DFT results

We ran LDA on BN (No. 187) and found that its second-order elastic constant C33 is 30.39 GPa, its second-order elastic constant C44 is 6.26 GPa and its polycrystalline Poisson's ratio ν (Hill average) is 0.222. In experiments on BN (cubic, F-43m), the Poisson's ratio is 0.15. We ran MACE-MPA-0 (machine-learned potential) on HfTi2N3 (No. 164) ((11-20) in-plane biaxial strain of -1.6%) and found that its atomic volume is 10.1 Å3/atom. When CdHgZn2S4 (No. 1) (P1 ordering, 54% unlike pairs) is calculated with PBE (remark: doubtful: it includes the strain energy of another functional's geometry), the ΔH_f is -0.57 eV per atom. When EuNb2O6 (No. 123) is calculated with PBEsol, the atomic volume is 13.5 Å3/atom. We ran PBEsol on wurtzite GaAs (P63mc) (-1.5% biaxial strain in the (0001) plane) and found that its cell parameter a is 3.950 Å, its lattice constant c is 6.653 Å, its theoretical density is 5.344 g/cm3, its avg. NN distance r_NN is 2.437 Å, its min. Ga–1NN distance is 2.437 Å and its distance from Ga to its farthest first-shell neighbor is 2.467 Å. Experiment gives unstrained GaAs (F-43m) a density of 5.3169 g/cm³ (single crystal, 298 K). Experiment gives unstrained GaAs (P63mc) a = 3.989, c = 6.564 Å (powder). When PdAu6CoIn2 (No. 156) is calculated with AM05 (remark: not the ground state), the near-E_F spin polarization is -53.52 % and the largest on-site spin moment is 1.798 μ_B. When WZ AlAs is calculated with WC, the atomic volume is 22.9 Å3/atom. When AlAs (F-43m) is measured, the volume is 22.67 Å³/atom (diffraction). We ran PET-OMat-S (machine-learned potential) on CdHgCu2S4 (No. 156) and found that its second-order elastic constant C44 is 10.41 GPa. When Sb2Fe2Al2O9 (No. 55) is calculated with r2SCAN, the largest on-site spin moment is 4.140 μ_B. We ran PBEsol on a sheet of NbWS4 and found that its density of states within about 0.2 eV of the Fermi energy is 0.453 states/eV per atom. We ran r2SCAN on CeO2 (No. 141) and found that its atomic volume is 18.0 Å3/atom. Experiment gives CeO2 (Fm-3m) a volume of 13.20 Å³/atom (diffraction). When GaBNP (No. 187) (under uniaxial strain of +2.4% in the [11-20] direction) is calculated with PBEsol+D3 (remark: doubtful: the gap is so narrow that the bands may be crossed or inverted), the theoretical VBM–CBM gap is 0.10 eV. We ran PBEsol on Hf5Nb3N8 (No. 10) (under uniaxial strain of -1.5% in the [100] direction) and found that its theoretical VBM–CBM gap is 0.00 eV. We ran PBEsol on RuAl2 (No. 139) (under uniaxial strain of -1.5% in the [100] direction) and found that its elastic strain energy is 2.488 meV atom⁻¹ and its σ_uniaxial (tensile > 0) is -3.839 GPa. When hcp Fe is calculated with PET-OMat-S (machine-learned potential), the atomic volume is 10.2 Å3/atom. In the lab, Fe (Im-3m) shows a volume of 11.73 Å³/atom (diffraction). When Cs2SnBr6 (No. 225) (at the lattice parameters of Cs2SnI6) is calculated with LDA, the Hill shear modulus is 2.02 GPa, the E_VRH is 4.19 GPa, the second-order elastic constant C11 is 5.19 GPa, the second-order elastic constant C12 is -0.33 GPa and the second-order elastic constant C44 is 1.64 GPa. When Ca2InPO2 (I4/mmm) is calculated with PBEsol, the atomic volume is 17.4 Å3/atom. When PtPdGe2 (No. 11) (under uniaxial strain of +3% in the [010] direction) is calculated with PBE, the density of states within about 0.2 eV of the Fermi energy is 0.261 states/eV per atom. When hexagonal CsMgCl3 (No. 194) ((0001) in-plane biaxial strain of -0.5%) is calculated with PBE, the lattice strain perpendicular to the (0001) planes is 0.074 %. When GeBi2Te4 (No. 119) is calculated with PBEsol, the atomic volume is 32.4 Å3/atom. Measurements on GeBi2Te4 (R-3m) find a volume of 29.61 Å³/atom (diffraction). We ran PBE on V2AlO4 (I41/amd) (-1% biaxial strain in the (001) plane) and found that its lattice strain perpendicular to the (001) planes is 0.918 %. We ran MACE-MPA-0+D3(BJ) (machine-learned potential) on SnGe2SiO8 (Cmm2) (-2% biaxial strain in the (001) plane) and found that its atomic volume is 9.5 Å3/atom. When Sr2WReO6 (Fm-3m) is calculated with PBEsol, the density of states within about 0.2 eV of the Fermi energy is 0.310 states/eV per atom. We ran PBE on BiCl3 (No. 221) ((001) in-plane biaxial strain of +2%) and found that its elastic strain energy is 8.433 meV atom⁻¹ and its mean in-plane stress (negative in compression) is 1.623 GPa. We ran PBE on HfWMo2N4 (P2/m) (+1% biaxial strain in the (100) plane) and found that its cell parameter a is 4.958 Å, its unit-cell parameter b is 2.955 Å, its lattice constant c is 5.834 Å, its theoretical density is 11.86 g/cm3, its avg. NN distance r_NN is 2.203 Å and its min. N–1NN distance is 2.179 Å. When TiTa5C6 (No. 164) is calculated with PET-OMAD-S (machine-learned potential), the atomic volume is 10.8 Å3/atom. We ran PBE on YCd2Ge2 (No. 164) (at the lattice parameters of YAl2Ge2) and found that its density of states within about 0.2 eV of the Fermi energy is 0.323 states/eV per atom, its polarization-averaged intraband plasma energy is 5.300 eV, its in-plane Drude plasma frequency is 5.054 eV, its Drude plasma frequency for light polarized along c is 5.761 eV, its bulk resistivity × MFP, directional mean is 15.48 10⁻¹⁶ Ω m² and its product of resistivity and electron mean free path in the ab plane is 16.42 10⁻¹⁶ Ω m². When MnVO4 (No. 65) is calculated with SevenNet-0 (machine-learned potential), the lowest zone-center optical phonon frequency (negative if imaginary) is -200.3 cm^-1. We ran PBE on PtCo3Si4 (No. 99) and found that its magnetic moment is 0.14 μ_B/atom. We ran rSCAN on HfZrAs4 (No. 31) ((100) in-plane biaxial strain of -1.5%) and found that its density of states within about 0.4 eV of the Fermi energy is 0.148 states/eV per atom. We ran PBEsol on VPtSi (No. 216) and found that its atomic volume is 15.9 Å3/atom. When β-quartz SiO2 (under uniaxial strain of +1.5% in the [1-100] direction) is calculated with MACE-MPA-0 (machine-learned potential), the atomic volume is 14.1 Å3/atom. In the lab, unstrained SiO2 (P6222) shows a volume of 13.23 Å³/atom (diffraction).